| crystal | space group | system | lab value | method | remark | electron work function [eV] |
|---|---|---|---|---|---|---|
| HfTiSi4(110) surface | F222, orthorhombic | 4.2 Å film | - | DFT (PBEsol) | - | 3.65 |
| 1T'-molybdenum ditelluride | - | 2D form, 2 layers | MoTe2 (1T' (monoclinic), P21/m): work function 4.5 eV (film, UPS) | PBE+D3(BJ) | - | 4.42 |
| PdNiGeSi(001) surface | P2_1, monoclinic | 5.6 Å film | - | DFT (r2SCAN) | - | 4.68 |
| TiVO4(100) surface | I-4m2, tetragonal | 5.7 Å film | - | DFT (PBE) | - | 4.72 |
| PtGa4 | Ccce | (110) surface, 7.6 Å film | - | DFT (PBEsol) | - | 4.26 |
| HfZrCN(11-20) surface | R3m, rhombohedral | 6.5 Å film | - | rev-vdW-DF2 | - | 3.64 |
| TiSi (titanium monosilicide) | - | (001)-cut slab, about 10 Å thick | - | AM05 | - | 3.78 |
| TaMoN(100) surface | P4/nmm, tetragonal | 4.6 Å film | - | DFT (PBEsol) | - | 4.18 |
| TaMoSe4 | C2/m, monoclinic | 2D form, 2 layers | - | DFT (LDA) | - | 5.78 |
| Ta2W2CN3(11-20) surface | P3m1, trigonal | 4.4 Å film | - | DFT (PBEsol) | - | 4.32 |
| Ni2AlSb | Pmn21 | (100) surface, 5.8 Å film | - | DFT (PBE) | - | 4.68 |
| Nb2GeS | Imm2 | (010) surface, 6.9 Å film | - | DFT (PBEsol) | - | 4.51 |
| Hf3TiC4(110) surface | P4/mmm, tetragonal | 11.4 Å film | - | DFT (PBEsol) | - | 4.24 |
| AuCuSn2(10-10) surface | P-3m1, trigonal | 3.7 Å film | - | DFT (PBEsol) | - | 4.39 |
| TaNb2C3(001) surface | I4/mmm, tetragonal | 6.7 Å film | - | DFT (LDA) | - | 3.76 |
| Fe3Sn | - | (0001)-cut slab, about 8 Å thick, with Ga for the outermost Sn | - | DFT (PBEsol) | - | 4.78 |
| MgAg(11-20) surface | R-3m, rhombohedral | 7.5 Å film | - | BLYP | - | 2.98 |
| CoSi2 (cobalt disilicide) | - | (111)-cut slab, about 12 Å thick, with Ta for the outermost Si | - | DFT (PBEsol) | - | 3.76 |
| ScSe | - | (001) film, about 8 Å thick, with Mn for the outermost Sc | - | DFT (PBE) | - | 4.02 |
| TiW(100) surface | Cmmm, orthorhombic | 4.7 Å film | - | DFT (PBE) | - | 3.46 |
| TiSnS4 | P2/m, monoclinic | 2D form, 2 layers | - | PBE+D3(BJ) | doubtful | 6.35 |
| SrAl4 | - | (100)-cut slab, about 11 Å thick, with Sn for the outermost Al | - | r²SCAN+rVV10 | - | 3.94 |
| hexagonal close-packed aluminum(10-10) surface | - | 7.4 Å film | Al (Fm-3m): work function 4.26 eV | DFT (PBE) | - | 4.24 |
| cubic lutetium dihydride(111) surface | - | 8.7 Å film | - | r²SCAN+D3(BJ) | - | 2.93 |